According to HSE06+BSE, tetragonal BeSe [No. 129] has a n_BSE(589 nm) of 2.531. At the HSE06+BSE level, rhombohedral Y₃ScO₆ [No. 148] shows a n_BSE(589 nm) of 2.060. At the HSE06+BSE level, tetragonal GaAl₃N₄ [No. 115] (-3.6% (001) biaxial strain) shows a n_BSE(589 nm) of 2.242. At the HSE06+BSE level, beta-NaFeO2-type MgSiN₂ (+1.5% (100) biaxial strain) shows a n_BSE(589 nm) of 2.156. According to HSE06+BSE, orthorhombic GeFBr [No. 31] has a n_BSE(589 nm) of 2.396. At the HSE06+BSE level, rock-salt AlN (uniaxial [111] strain of -0.8%) shows a n_BSE(589 nm) of 2.353. When unstrained AlN (P63mc) is measured, the refractive index is 2.15 (at 413.3 nm). At the HSE06+BSE level, baddeleyite-type NbNO shows a n_BSE(589 nm) of 3.281. At the HSE06+BSE level, tetragonal Mg₂Zn₃O₅ [No. 139] (+3% (001) biaxial strain) shows a n_BSE(589 nm) of 2.041. According to HSE06+BSE, orthorhombic AlBN₂ [No. 26] (+1% (001) biaxial strain) has a n_BSE(589 nm) of 2.256. At the HSE06+BSE level, Ruddlesden-Popper Ba₂SnO₄ [No. 139] (+2% strain along the [110] axis, no transverse cell relaxation) shows a n_BSE(589 nm) of 2.145. According to HSE06+BSE, MgAl₂O₄ spinel [No. 227] (-2.4% (111) biaxial strain) has a n_BSE(589 nm) of 1.765. In the lab, unstrained MgAl2O4 (spinel, Fd-3m) shows a refractive index of 1.71 (at 589 nm, natural gem). At the HSE06+BSE level, ZrO2 [P42/nmc] shows a n_BSE(589 nm) of 2.396. In experiments on ZrO2 (tetragonal, P42/nmc), the refractive index is 2.05 (film, visible region, approximate). According to HSE06+BSE, monoclinic Sr₄YSc₇O₁₆ [No. 6] has a n_BSE(589 nm) of 2.108. At the HSE06+BSE level, rhombohedral LaAlO3 [R-3c] (-4.5% biaxial strain in the (0001) plane) shows a n_BSE(589 nm) of 2.166. Measurements on unstrained LaAlO3 (R-3c) find a refractive index of 2 (at 1240 nm, spectroscopic ellipsometry). At the HSE06+BSE level, Al2Si2O7 [C2/m] shows a n_BSE(589 nm) of 1.805. Experiment gives Al2Si2O7 (high-pressure phase) a refractive index of 1.757 (at 589 nm, mean index, synthesised above about 100 kbar, possible OH content). According to HSE06+BSE, tetragonal AcZn₂PN₄ [No. 121] (+2.25% (100) biaxial strain) has a n_BSE(589 nm) of 2.575.